Er2MoO5 (P42/m)
functional: r2SCAN
volume: 12.9 Å³/atom

BiNb2O7 (Cc)
functional: r2SCAN+rVV10
volume: 12.5 Å³/atom

Mo3Bi (P4/nmm)
functional: r2SCAN+rVV10
volume: 19.7 Å³/atom

SrGaRuO5 (C2/c)
functional: r2SCAN
volume: 12.9 Å³/atom

Mo3N4 (R-3m)
functional: r2SCAN
volume: 9.7 Å³/atom

Zn3Ge3N4 (P-3m1)
functional: r2SCAN
volume: 14.3 Å³/atom

HfSnO3 (R-3)
functional: r2SCAN+rVV10
volume: 17.0 Å³/atom

YTh4CdAs4 (I4/m)
functional: r2SCAN
volume: 27.5 Å³/atom

Ca3Ti3Cu4 (Amm2)
functional: r2SCAN
volume: 21.5 Å³/atom

TiCrSi2 (Pbam)
functional: r2SCAN
volume: 13.3 Å³/atom

BaMnSc2S5 (Cmc21)
functional: r2SCAN
volume: 21.8 Å³/atom

IrS2 (Fd-3m)
functional: r2SCAN+rVV10
volume: 19.2 Å³/atom
expt.: IrS2 (Pnma): volume 16.54 Å³/atom (diffraction)

CuNi4Se5 (C2/c)
functional: r2SCAN+rVV10
volume: 16.0 Å³/atom

SrSnNbN3 (Cc)
functional: r2SCAN
volume: 20.5 Å³/atom

Fe4SnSe3S2 (P-1)
functional: r2SCAN+rVV10
volume: 21.8 Å³/atom

SrNiC (C2/m)
functional: r2SCAN
volume: 18.0 Å³/atom